Computed values

* AgRhC2O6 (R-3): r2SCAN+D4 V/N 10.8 Å3/atom
* La2OC2N4 (C2/c): r2SCAN+rVV10 V/N 13.7 Å3/atom; vs experiment: volume = 13.86 Å³/atom (diffraction)
* rocksalt NaF: r2SCAN meta-GGA V/N 12.1 Å3/atom; vs experiment: volume = 12.44 Å³/atom (303 K, diffraction)
* NaLiMg2As2 (P4/nmm): r2SCAN+rVV10 V/N 21.2 Å3/atom
* Cs2GeI2Br2 (Fmm2): r2SCAN+rVV10 V/N 41.7 Å3/atom
* InTl2Dy (P4/mmm): r2SCAN meta-GGA V/N 25.7 Å3/atom
* In11Sr3 (Immm): r2SCAN meta-GGA V/N 28.4 Å3/atom; vs experiment: volume = 28.10 Å³/atom (170 K, diffraction)
* GaPd2V2 (I4/mmm): DFT (PBE) V/N 14.4 Å3/atom
* LaB2C4 (C2/c): r2SCAN meta-GGA V/N 12.1 Å3/atom
* TiReTc (P3m1): r2SCAN meta-GGA V/N 14.7 Å3/atom
* Al3WB8 (P6/mmm): r2SCAN meta-GGA V/N 8.5 Å3/atom
* SrPtC3 (P6/mmm): r2SCAN meta-GGA V/N 15.1 Å3/atom
* LiN (Pmmm): r2SCAN meta-GGA V/N 9.1 Å3/atom
* ordered Mg0.5Cd0.5SnP2 (P222_1): r2SCAN meta-GGA V/N 25.3 Å3/atom
* SnIn (Pmmm): r2SCAN meta-GGA V/N 27.2 Å3/atom
* BiHgNa2 (Fm-3m): r2SCAN+rVV10 V/N 25.5 Å3/atom
* SnCs4SbF3 (P3m1): rev-vdW-DF2 V/N 31.7 Å3/atom
* Li19Nb3Rh2Te5 (P4mm): r2SCAN meta-GGA V/N 20.7 Å3/atom
* CuTh2Te6 (Pm): r2SCAN+rVV10 V/N 31.8 Å3/atom
* Bi2SrKO6 (I-42m): DFT (PBEsol) V/N 14.9 Å3/atom
* AlGaLi (Cmmm): r2SCAN meta-GGA V/N 15.7 Å3/atom
* Na2BaHgSb2 (P3m1): r2SCAN meta-GGA V/N 30.1 Å3/atom
* Zn2PO5H (Pnnm): r2SCAN meta-GGA V/N 11.1 Å3/atom; vs experiment: Zn2PO5H (P-1): volume = 10.82 Å³/atom (diffraction)
* InNaTe2 (I4/mcm): r2SCAN meta-GGA V/N 31.8 Å3/atom; vs experiment: volume = 31.53 Å³/atom (diffraction)